Computed values

- In2GaAlP4 in Pmm2: PET-MAD-S 1.6 (machine-learned potential) volume per atom 22.9 Å³ per atom
- rhombohedral PbSnSTe in R3m, no. 160: PBE E$_{form}$ -0.39 eV atom⁻¹
- orthorhombic MnFeCo$_2$ in Immm, no. 71: r2SCAN (remark: doubtful: it includes the strain energy of another functional's geometry) E$_{form}$ -0.07 eV atom⁻¹
- TaS2, sheet: LDA work function φ 6.17 eV
- indium monotelluride, free-standing 2D crystal, two layers, parallel, Te over a hollow: RPBE+D3(BJ) computed bandgap 1.05 eV
- chalcopyrite AgInSe2 in I-42d: SevenNet-0 (machine-learned potential) E$_{form}$ -0.43 eV atom⁻¹ [measured: formation enthalpy = -241.8 kJ/mol]
- InNb3 in Pm-3n: PET-MAD-S 1.6 (machine-learned potential) E$_{form}$ -0.06 eV atom⁻¹
- molybdenum ditelluride, free-standing 2D crystal, two layers, turned 180°, Te over a hollow: LDA electron affinity 3.98 eV
- monoclinic MnCoAs$_2$P$_2$ in P2/m, no. 10, 1 + 1 superlattice: SCAN density of states N(E) averaged over approximately E$_F$ ± 0.4 eV 0.221 states/eV per atom, spin polarization near the Fermi level -58.68 %, largest single-site spin moment (m$_{max}$) 0.818 Bohr magnetons
- VAsBr, sheet, two layers, parallel, As over Br: PBE+D3(BJ) (remark: doubtful) work function φ 4.05 eV
- tetragonal Sn$_3$Si in P$\bar{4}$m2, no. 115: PET-MAD-S 1.6 (machine-learned potential) E$_{form}$ 0.12 eV atom⁻¹
- triclinic Pt$_3$PdSi$_2$Ge$_2$ in P1, no. 1, 2 + 2 superlattice: AM05 (remark: doubtful: it includes the strain energy of another functional's geometry) E$_{form}$ -0.58 eV atom⁻¹
- marcasite-type osmium diphosphide in Pnnm, no. 58: PBEsol (remark: doubtful) direction-averaged hole mass m$_h$ (harmonic mean) 0.975 m0
- monoclinic HfZr$_2$MoC$_2$N$_2$ in Pm, no. 6, 2 + 2 superlattice: r2SCAN volume per atom 12.4 Å³ per atom
- hexagonal tin antimonide in P6/mmm, no. 191, 2 + 2 superlattice: PW91 density of states N(E) averaged over approximately E$_F$ ± 0.4 eV 0.557 states/eV per atom
- Sr2SeSO6 in #6, periodic 1/1 multilayer: MACE-MPA-0 (machine-learned potential) modulus of rigidity (Hill average) 21.40 GPa, polycrystalline Young's modulus (Hill) 56.81 GPa, maximum phonon frequency at Γ (simulation cell) 869.5 1/cm, VRH Poisson's ratio 0.327, aggregate compressional wave velocity V$_P$ 4.516 km s⁻¹, transverse wave speed c$_T$ in a polycrystalline solid 2.288 km s⁻¹
- monoclinic Ag$_2$Cu$_2$NiPdSn$_2$ in Pm, no. 6, 2 + 2 superlattice: PET-OMat-S (machine-learned potential) E$_{form}$ -0.06 eV atom⁻¹
- tetragonal Ag$_2$YInTe$_4$ in I$\bar{4}$, no. 82, 1 + 1 superlattice: PBE (remark: doubtful: it includes the strain energy of another functional's geometry) E$_{form}$ -0.46 eV atom⁻¹
- ZrSSe, free-standing 2D crystal, two layers, parallel, Se over Zr: PBE+D3(BJ) adhesion energy between the two layers 0.359 J m⁻²
- monoclinic Sn$_2$Ge$_2$SSe$_2$Te in Pm, no. 6, 2 + 2 superlattice: PBE0 computed bandgap 1.45 eV
- tetragonal Fe$_2$Pt$_4$CuNi in P4/mmm, no. 123, 1 + 1 superlattice: PBEsol (remark: not the ground state) density of states N(E) averaged over approximately E$_F$ ± 0.4 eV 0.887 states/eV per atom, spin polarization near the Fermi level -50.89 %, largest single-site spin moment (m$_{max}$) 3.242 Bohr magnetons
- InGaSSe, free-standing 2D crystal, two layers, parallel, Se over In: PBE+rVV10L computed bandgap 1.23 eV
- trigonal AlGaN$_2$ in P3m1, no. 156, 3 + 3 superlattice: SevenNet-0+D3(BJ) (machine-learned potential) volume per atom 10.9 Å³ per atom
- copper iodide, free-standing 2D crystal, two layers, parallel, I over I: revPBE+D3(BJ) adhesion energy between the two layers 0.318 J m⁻²
- orthorhombic Hf$_2$WMoSi$_4$ in Pmm2, no. 25: r2SCAN density of states N(E) averaged over approximately E$_F$ ± 0.4 eV 0.422 states/eV per atom
- C15 HfZn$_2$: PBEsol volume per atom 15.8 Å³ per atom [measured: volume = 16.34 Å³/atom (diffraction)]
- tetragonal TiSnSi$_2$Ge$_4$ in P$\bar{4}$2m, no. 111, 1 + 1 superlattice: PBE E$_{form}$ 0.19 eV atom⁻¹
- SbGaSe2S, sheet, two layers, turned 180°, Se over S: r2SCAN+rVV10 (remark: doubtful) ionization potential 5.39 eV
- trigonal WMoSeSTe$_2$ in P3m1, no. 156, 2 + 2 superlattice: PBE+D3(BJ) density ρ 8.471 g/cm³, nearest-neighbor distance averaged over all atoms 2.559 Å, a 3.352 Å, c 26.03 Å, average bond length from S to its 3 closest atoms 2.430 Å, average bond length from Se to its 3 closest atoms 2.533 Å
- orthorhombic In$_2$IBr in Amm2, no. 38, 1 + 1 superlattice: LDA (remark: doubtful: it includes the strain energy of another functional's geometry) E$_{form}$ -0.74 eV atom⁻¹
- hexagonal BaAs$_2$ in P6/mmm, no. 191: SevenNet-l3i5 (machine-learned potential) volume per atom 29.9 Å³ per atom [measured: BaAs2 (Pc): volume = 28.99 Å³/atom (diffraction)]
- ScBiSe2Te, sheet, two layers, turned 180°, Te over Sc: HSE06 (remark: doubtful) electron affinity 6.11 eV